Y2Cl3 (C2/m): calculated and measured properties

Band gap
- calculated, WC: 0.67 eV
- calculated, r²SCAN+D4: 0.87 eV
- calculated, PBE: 0.74 eV
- calculated, AM05: 0.71 eV
- calculated, HSE06: 1.22 eV
- calculated, r2SCAN: 0.89 eV
- calculated, vdW-DF3-opt2: 0.61 eV
- calculated, HSE06@PBE: 1.26 eV
- calculated, G0W0@r²SCAN: 1.50 eV
- calculated, an optimally tuned hybrid with spin-orbit coupling: 1.37 eV
- calculated, r²SCAN+rVV10: 0.83 eV
- calculated, GW (G0W0@HSE06): 1.66 eV
- experiment: 1.14 eV (optical gap, at room temperature, from optical reflectance, on a pressed powder)